DFT results

Q: What does DFT-r2SCAN give for AgInSiS4 in I-4 (remark: without LO-TO splitting)?
A: The highest zone-center phonon frequency is 525 cm⁻¹.

Task: estimate the r²SCAN+rVV10 result for CrB6H16 in P-1, No. 2.
Answer: mean on site force constant (Cr) 177 N/m, mean on site force constant (B) 452 N/m and mean on site force constant (H) 144 N/m

Task: estimate the DFT-r2SCAN result for LiAlSiO4·H2O in Pna21, No. 33.
Answer: rms displacement at 298 K (H, a) 0.236 Å, rms displacement at 298 K (H, b) 0.241 Å, rms displacement at 298 K (H, c) 0.287 Å, rms displacement at 298 K (Si, a) 0.075 Å, rms displacement at 298 K (Si, b) 0.073 Å and rms displacement at 298 K (Si, c) 0.070 Å

Q: What does r²SCAN+rVV10 give for cubic rubidium hexaiodostannate (remark: has imaginary modes; may be too low, without LO-TO splitting)?
A: The highest phonon frequency is 183 cm-1.

Task: estimate the DFT-r2SCAN result for Ti7NbN8 in Fm-3m (remark: without LO-TO splitting).
Answer: highest zone-center phonon frequency 619 cm⁻¹

Q: What does HSE06 + spin-orbit coupling give for n-type carriers in lead magnesium fluoride (PbMgF6) in R-3, No. 148?
A: The highest power factor over relaxation time (300 K) is 3.7 ×10¹⁰ W/(m K² s), the highest power factor over relaxation time (600 K) is 9.8 ×10¹⁰ W/(m K² s) and the highest power factor over relaxation time (900 K) is 17 ×10¹⁰ W/(m K² s).

Task: estimate the DFT-r2SCAN result for Zr2FePdBi2 in I-42d.
Answer: largest shear thickness coupling k2 9.7 %, largest clamped film e31f 1.90 C/m² and largest harvesting figure 11.2 GPa

Q: What does DFT-r2SCAN give for gold scandium tin sulfide (AuScSnS3) in Cmcm, No. 63 (T/K = 300)?
A: The median speed (heat carriers along the worst direction) is 1.3 km/s and the median lifetime (heat carriers along the worst direction) is 43 ps.

Q: What does HSE06 + spin-orbit coupling give for holes in CaF2 in Fm-3m?
A: The Seebeck coefficient at 300 K (doping 1e+18 per cm³) is 748 μV/K, the Seebeck coefficient at 300 K (doping 1e+19 per cm³) is 550 μV/K, the Seebeck coefficient at 300 K (doping 1e+20 per cm³) is 354 μV/K and the Seebeck coefficient at 300 K (doping 1e+21 per cm³) is 170 μV/K.

Task: estimate the DFT-HSE06 result for barium yttrium molybdenum oxide (Ba3Y2MoO9) in C2/c, No. 15.
Answer: electronic permittivity 4.25, refractive index 2.06, birefringence 0.022, reflectance below the gap 0.120 and electronic polarisability 28.7 Å³ per formula unit

Q: What does r²SCAN + spin-orbit coupling give for n-type carriers in calcium gallium arsenide (Ca3GaAs3) in Pnma, No. 62 (remark: The undoped crystal's own electrons and holes change the coefficient by 10 μV/K or more up to 10¹⁸ per cm³ at 900 K, and the second set's often at heavier doping and lower temperature too. Those values hang on the gap, and on giving electrons and holes the same relaxation time. r2SCAN usually makes a gap too narrow. HSE06 gives these bands a gap of 0.95 eV)?
A: The highest power factor over relaxation time (300 K) is 9.9 ×10¹⁰ W/(m K² s), the highest power factor over relaxation time (600 K) is 22 ×10¹⁰ W/(m K² s) and the highest power factor over relaxation time (900 K) is 34 ×10¹⁰ W/(m K² s).

Q: What does DFT-r2SCAN give for cadmium oxide in R3m, No. 160 (remark: without LO-TO splitting)?
A: The highest zone-center phonon frequency is 459 cm⁻¹.
Experiment gives CdO (rocksalt, Fm-3m) a highest zone-centre phonon of 262 cm⁻¹ (infrared measurements).